Computed values

1. tetragonal PtS, at 3 GPa: GFN1-xTB (tight binding) (remark: doubtful: it relaxed to a cell whose proportions differ from the given one's by over 8%) volume per atom 18.2 A^3/atom; vs measured: PtS (P42/mmc) at ambient pressure: volume = 18.36 Å³/atom (diffraction)
2. SbAl (Pmmn, orthorhombic): PBE+rVV10L theoretical E_gap 0.00 eV; vs measured: SbAl (F-43m): band gap = 1.6 eV
3. Rb3LiI4 (Pm-3m, cubic): PET-OMAD-S (machine-learned potential) Debye temperature Θ_D from the average sound velocity 118.5 K
4. AuGaO2 (R-3m): PET-OMat-S (machine-learned potential) (remark: without LO-TO splitting) maximum zone-center phonon frequency (no LO-TO splitting) 625 cm⁻¹
5. defect chalcopyrite HgGa2Te4: PBEsol volume per atom 31.3 A^3/atom
6. rock salt CaO, at 12 GPa: PBEsol a 4.634 angstrom, crystal density 3.744 g/cm³, mean NN distance 2.317 angstrom, shortest O nearest-neighbour distance 2.317 angstrom, d_max from O to its first coordination shell 2.317 angstrom, ΔV/V -8.236 %; vs measured: CaO (Fm-3m) at ambient pressure: density = 3.3 g/cm³ (298 K); CaO (cubic, Fm-3m) at ambient pressure: a = 4.811 Å
7. Hf2Au (I4/mmm, tetragonal): PBE+rVV10L DOS near E_F (about ±0.2 eV) 0.360 states/eV per atom, mean Fermi velocity ⟨v_F⟩ 4.889 10⁵ m/s
8. hexagonal diamond Si, +1.5% biaxial strain in the (10-10) plane: rSCAN theoretical E_gap 0.37 eV; vs measured: unstrained Si (4-layer polytype, P63/mmc): band gap = 1.2 eV (optical transmission)
9. Ca3Ga3SnGe2H3 (R3, rhombohedral): PBE volume per atom 18.9 A^3/atom
10. cubic SrF2 (Fm-3m), -1.2% biaxial strain in the (001) plane: PBEsol strain energy E_s 2.408 meV/atom, average in-plane stress (tensile positive) -1.694 GPa
11. 3C-SiC (F-43m), -1% uniaxial strain along [110]: PBE orientationally averaged effective hole mass (harmonic average) 0.504 m_e; vs measured: unstrained SiC (3C, F-43m): hole mass = 0.45 m_e
12. ZnSiN2 (P3m1, trigonal): PBEsol (remark: doubtful) relative permittivity ε_r (electronic contribution, averaged over directions) 5.929, isotropically averaged refractive index n(λ → ∞) 2.435; vs measured: ZnSiN2 (Pna21): refractive index = 2.205 (film, at 676.4 nm, along c, TE max guided mode, assumed to be n_z)
13. In2NP (P3m1, trigonal): LDA volume per atom 19.5 A^3/atom
14. Al (I4/mmm, tetragonal): PBEsol bulk modulus B_0 82 GPa; vs measured: Al (Fm-3m): bulk modulus = 70 GPa
15. SrLa3 (Pm-3m, cubic): LDA ΔE_f 0.13 eV/atom
16. Pt (Fm-3m, cubic), at 6 GPa: PET-OMat-S (machine-learned potential) volume per atom 15.3 A^3/atom; vs measured: Pt (Fm-3m) at ambient pressure: volume = 15.08 Å³/atom (diffraction)